Simulation summary

Formula	Space group	Method	Volume [Å³ per atom]	experiment
VCoO$_4$	I4$_1$md	r²SCAN+U	9	-
BS	C2/m	r2SCAN	14	-
Ti$_2$CaO$_5$	Pbam	r²SCANh	12	-
TlBa2PbO6	Pmna	r²SCAN+rVV10	16	-
Zn$_3$H$_2$I$_4$	C2/c	HSE06	33	-
Pb$_2$Te$_7$O$_{16}$	C2	HSE06	19	-
Ag2TiO3	P63cm	r²SCAN+U	13	Ag2TiO3 (C2/c): volume 13.18 Å³/atom (diffraction)
Ga$_2$CdGeAs$_4$	Pmn2$_1$	r²SCAN+rVV10	24	-
BiGa$_2$Sb$_2$	P3m1	r2SCAN	31	-
InV3O9	C2/m	r²SCAN+rVV10	12	-
LiSi$_2$As$_3$	Cmc2$_1$	r²SCAN+rVV10	21	-
Sn$_3$AgPt$_2$Zr$_2$Sc	Imm2	HSEsol	21	-
CuNi$_3$Co$_4$	P-6m2	r2SCAN	11	-
MoVO$_5$F	Pc	r²SCAN+U	13	-
HgTl$_2$S$_4$	P-42m	r²SCAN+rVV10	26	-
luzonite AlGa$_3$As$_4$	-	r2SCAN	23	-